PNF2 (Cmc21): calculated and measured properties

Volume: expt.: 14.20 Å³/atom (diffraction) | calculated: r²SCAN+D3(BJ) 13.42 Å³/atom; DFT-LDA 12.65 Å³/atom; rVV10 13.66 Å³/atom; PBEsol+D3(BJ) 12.49 Å³/atom; r²SCAN+rVV10 13.21 Å³/atom; rev-vdW-DF2 14.02 Å³/atom; HSE06+D3 14 Å³/atom; optB86b-vdW 13.77 Å³/atom; PET-MAD-S 1.6+D3(BJ) (machine-learned potential) 13.14 Å³/atom; r²SCAN+D4 13.47 Å³/atom